First-principles data

CdSnSeTe [R3m] by r2SCAN+D3(BJ) => energy of formation -0.26 eV/atom
MoSi2-type Au₂Al by MS0 (remark: doubtful: it includes the strain energy of another functional's geometry) => energy of formation -0.48 eV/atom; vs experiment: Au2Al (γ): formation enthalpy -104.7 kJ/mol
(100)-oriented La₂Rh₂Au surface [P4/mbm], film 7.4 angstroms in thickness by PBEsol => surface energy 1.27 J/m2
Ta₄Ir₅Zn [P4/mmm] by BEEF-vdW => density of states within about 0.4 eV of the Fermi level 0.723 states/eV per atom
BaCu2Al [R-3m], (10-10) surface, 3.7 Å film by HSEsol => theoretical band gap 0.00 eV
CsSnF₃ [Pnma] by PBEsol (remark: doubtful: this method may have relaxed the cell to another structure than the given one) => volume 22.0 Å³/atom; vs experiment: CsSnF3 (P21/c): volume 22.72 Å³/atom (296 K, diffraction)
Sr₃Ca₃As₄P₂ [P6̄2m], silicon replacing phosphorus, substituted fraction x = 1/6 by DSH => largest spin moment on one atom 0.130 μB
Sr₂Mg₄SnGe₃ [C222], sodium replacing strontium, substituted fraction x = 1/6 by r2SCAN+SOC => density of states within about 0.4 eV of the Fermi level 0.243 states/eV per atom
K2CuP [Cmcm], neutral P vacancy, 32-atom cell by PBEsol (remark: doubtful: the moment doesn't fit the electron count, so bands are partly filled on this k-mesh) => net spin moment of the cell 0.614 μB, largest spin moment on one atom 0.024 μB
(112̄0)-oriented CoPdNi₂ surface [P6̄m2], film 3.8 angstroms in thickness by PBEsol => net moment 0.93 μB/atom
Pd4NiAl5 [P4/mmm], Fe substituting for Al (site 1 of 3), 1 in 20 by PBEsol => substitution energy 1.88 eV
(100)-oriented MgVGe surface [P4/nmm], film 9.5 angstroms in thickness by r2SCAN (remark: doubtful: it includes the strain energy of another functional's geometry) => surface energy 1.63 J/m2
β-CsBiS2 [P21/c], (001) surface, 3.6 Å film by SCAN+rVV10 => theoretical smallest direct gap 2.314 eV; vs experiment: bulk CsBiS2 (β, CsSbS2 type, P21/c): band gap 1.43 eV
Ca2AlSi [Amm2], (010) surface, 19.9 Å film by LDA => density of states within about 0.2 eV of the Fermi level 0.440 states/eV per atom
MgZrO3 [R-3], (11-20) surface, 8.0 Å film by HSE06 => ionization energy 7.32 eV
ordered ZrS₁.₅Se₀.₅ [C2/m], two-dimensional structure, 1-layer slab by HSE06+D3 => mean distance to the nearest neighbour 2.571 Å, height between the outermost atoms 3.305 Å, lattice constant a 3.696 Å, lattice constant b 12.79 Å
Pd₂AgCuIn [R3m], bismuth replacing silver, substituted fraction x = 1/7 by r2SCAN => lattice constant a 2.966 Å, lattice constant c 32.55 Å, mean distance from the doped site to its 12 nearest neighbours 2.975 Å, change in volume per atom 2.389 %
BeZn3Se4 [P-43m], Sb substituting for Zn, 1 in 12 by PBEsol => net spin moment of the cell 1 μB, largest spin moment on one atom 0.296 μB
Sc₄ZrN₄ [I4/m], neutral vacancy on the scandium sublattice, 36-atom host supercell, chemical potentials taken from the elemental phases by r2SCAN => defect formation energy 4.23 eV
AuAg4, (001) film, about 10 Å thick ({100} on the underlying cubic axes), with Pd for the outermost Ag by LDA => density of states within about 0.2 eV of the Fermi level 0.554 states/eV per atom
(001)-oriented MnSe₂O₅ surface [C2/c], film 10.2 angstroms in thickness by r2SCAN+rVV10 => net moment 0.62 μB/atom
Ba6Au3SbAs2 [Immm] by r2SCAN => bulk modulus 37 GPa
PdAuO₂ [P6₃/mmc], gallium replacing gold, substituted fraction x = 1/8 by HSE06 => substitution energy -1.43 eV
L12 ScGa3 [Pm-3m], Cd substituting for Ga, 1 in 24 by PBEsol => density of states within about 0.4 eV of the Fermi level 0.343 states/eV per atom
Sr₅Cu₃ [Fmmm], palladium replacing copper (8-fold site), substituted fraction x = 1/12 by HSE06 => substitution energy -1.43 eV
Cd₄Zn₄Se₇Te [Pmm2], neutral vacancy on the zinc sublattice (site 1 of 4), 32-atom host supercell, chemical potentials taken from the elemental phases by mBEEF (remark: doubtful: it includes the strain energy of another functional's geometry) => defect formation energy 3.46 eV
Ba4SeTe3 [Pmmm], P substituting for Te (site 2 of 2), 1 in 12 by PBEsol => net spin moment of the cell 1 μB, largest spin moment on one atom 0.520 μB
WCoGe [P-62m], (10-10) surface, 10.4 Å film by HSE12s (remark: doubtful: it includes the strain energy of another functional's geometry) => surface energy 2.40 J/m2
Si2GeSn [Fmm2], (100) surface, 12.1 Å film, hydrogen-capped by r2SCAN => ionization energy 4.58 eV
(010)-oriented InGa₃PAs₃ surface [P1], film 6.0 angstroms in thickness by r2SCAN => surface energy 0.72 J/m2
PbGeI₄ [C2/m], two-dimensional structure, 1-layer slab by r2SCAN+rVV10 => mean electron mass 0.27 m_e
(100)-oriented NiAu₅ surface [C2/m], film 13.1 angstroms in thickness by PET-OMat-S (machine-learned potential) => surface energy 0.81 J/m2